First-principles data

KAlSe2 (space group I4/mcm) (biaxial ε∥ = -1.2%, (001) plane) was studied in PBEsol+D3(BJ), where its volume per atom equals 23.2 A^3/atom.
Within rev-vdW-DF2, Li2GeI4 (space group I4/mmm) is found to have a volume per atom of 35.7 A^3/atom.
Mn2CoGe (space group P4/mmm) (-3% biaxial strain in the (001) plane) was studied in rVV10, where its M_orb for the most magnetic atomic species equals 0.015 μ_B, its total energy per atom referenced to zero strain equals 19.56 meV atom⁻¹ and its mean in-plane stress (negative in compression) equals -8.474 GPa.
Experiment gives C3H5N3O8 (Cmc21) a volume of 10.48 Å³/atom (293 K, diffraction). C3H5N3O8 (space group Cmc2_1) was studied in vdW-DF3-opt2, where its volume per atom equals 9.9 A^3/atom.